Simulation summary

Formula, Space group, System, measured, Functional, Remark, Result
24R-SiC, -, -, "volume = 10.37 Å³/atom (24-layer polytype, diffraction)", PET-OMAD-S (machine-learned potential), -, volume 10.3 Å³/atom
HfVSSe3, P3m1, uniaxial [1-100] strain of -0.5%, -, PBE+D3(BJ), -, volume 20.9 Å³/atom
wurtzite AlN, P63mc, +1% biaxial strain in the (0001) plane, "AlN (F-43m): highest zone-centre phonon = 646 cm⁻¹ (film, infrared spectroscopic ellipsometry)", PBE, without LO-TO splitting, highest zone-center phonon 699 cm-1
cadmium zinc telluride CdZn2Te3, P3m1, -, -, HSE06@PBE, -, theoretical band gap 1.47 eV
cubic BaSnO3, Pm-3m, started as R3m, -, PW91, doubtful: it includes the strain energy of another functional's geometry, energy relative to the Pm-3m structure -0.32 meV/atom
Ta3NbC4, Pm-3m, "+2.4% biaxial strain in the (001) plane, other dimensions held", -, PBEsol, -, density of states at the Fermi level 0.359 states/eV per atom
Cs2KCo3F9, P63/mmc, -, -, r2SCAN, -, largest spin moment on one atom 2.800 μB
Ca2TiZrO6, P4/mmm, -, -, r²SCAN+rVV10, -, theoretical smallest direct gap 2.961 eV
yttrium scandium indium nitride YScInN3, P3m1, -, -, PBEsol, -, theoretical smallest direct gap 1.973 eV
silver copper oxide AgCu7O4, P2/m, -, -, r2SCAN, -, theoretical smallest direct gap 0.755 eV
Ir-Cu compound IrCu, P-6m2, at the lattice parameters of CoCu, -, PBE, -, theoretical band gap 0.00 eV
MgCd2ZnSe4, Cm, -, -, PBEsol, -, theoretical smallest direct gap 0.987 eV
SiO2, P6222, -1% uniaxial strain along [11-20], "unstrained SiO2 (quartz, P3121): band gap = 9.0 eV (approximate)", PBE, -, theoretical band gap 5.54 eV
sodium silicide NaSi2, P4132, -, -, PET-OMat-S (machine-learned potential), -, volume 21.9 Å³/atom
ordered W0.75Mo0.25O2, P-6m2, -, -, PBEsol, doubtful: the gap is so narrow that the bands may be inverted, electron effective mass 0.66 m_e
Fe2CoNi, I4/mmm, -, -, PBE, -, formation energy -0.01 eV/atom
sodium yttrium zirconium oxide NaYZr2O6, Amm2, external pressure of 6 GPa, -, PBE, -, hole mass (harmonic mean over directions) 1.714 m_e
1T-NbS2, P-3m1, -, -, LDA, -, elastic constant C13 20.90 GPa; elastic constant C33 82.25 GPa; elastic constant C44 34.38 GPa; Poisson's ratio (Hill average) 0.191
ordered Ta0.5Nb0.5Ru, I4/mmm, external pressure of 7.5 GPa, -, PBE, -, lattice constant a 4.287 Å; lattice constant c 6.756 Å; density 12.73 g/cm³; mean distance to the nearest neighbour 2.729 Å; shortest distance from Nb to its first shell of neighbours 2.729 Å; longest distance from Nb to its first shell of neighbours 3.378 Å
manganese palladium antimonide MnPd2Sb, Fm-3m, at the lattice parameters of MnCo2Sb, -, LDA, -, density of states within about 0.2 eV of the Fermi level 0.485 states/eV per atom; mean Fermi velocity 5.378 10⁵ m/s; spin polarisation near the Fermi level -17.74 %; largest spin moment on one atom 3.388 μB
ordered CuGa0.5Al0.5O2, P-3m1, -, -, r2SCAN, -, volume 10.5 Å³/atom
ordered Hg0.5Cd0.5S0.5Te0.5, R3m, -, -, Stillinger-Weber (force field), without LO-TO splitting, highest zone-center phonon 328 cm-1
SbInSe2Te, -, "sheet, +1% biaxial strain in its plane", -, revPBE+D3(BJ), doubtful, ionization potential 4.99 eV
ordered Sr0.5Ca0.5TiO3, P4mm, -, -, PBEsol, -, formation energy -3.25 eV/atom
TlPO3, P-421c, uniaxial [001] strain of -1%, -, PBEsol, -, theoretical band gap 3.32 eV
RePtS2Te2, Imm2, under biaxial strain of +2% in the (100) plane, -, PBEsol, -, lattice constant a 6.845 Å; lattice constant b 7.747 Å; lattice constant c 10.78 Å; density 8.141 g/cm³; mean distance to the nearest neighbour 2.462 Å; shortest distance from Re to its first shell of neighbours 2.321 Å
zinc indium selenide ZnIn2Se4, Aem2, -, ZnIn2Se4 (I-4): volume = 26.60 Å³/atom (diffraction), MACE-MPA-0 (machine-learned potential), -, volume 28.5 Å³/atom
K2NiF4, I4/mmm, -, "a = 4.008, c = 13.064 Å (powder, 298 K, X-ray diffraction)", PBE, -, lattice constant a 4.063 Å; lattice constant c 13.20 Å; density 3.245 g/cm³; mean distance to the nearest neighbour 2.208 Å
molybdenum arsenide Mo5As4, I4/m, -, "a = 9.595, c = 3.284 Å (powder, X-ray diffraction)", PBE, -, lattice constant a 9.679 Å; lattice constant c 3.292 Å; density 8.392 g/cm³; mean distance to the nearest neighbour 2.541 Å
indium gallium aluminum nitride In3Ga2AlN6, P3m1, uniaxial [11-20] strain of +1.5%, -, GFN1-xTB (tight binding), -, "energy relative to the unstrained cell 0.854 meV/atom; uniaxial stress, positive in tension 1.496 GPa"
SnSSe, P63mc, at the lattice parameters of WSSe, -, rev-vdW-DF2, -, density of states within about 0.2 eV of the Fermi level 0.714 states/eV per atom
perovskite BaZrS3, -, "(010)-plane biaxial strain: +3%, cell clamped out of plane", -, PBEsol, doubtful, hole mass (harmonic mean over directions) 0.371 m_e; energy relative to the unstrained cell 22.44 meV/atom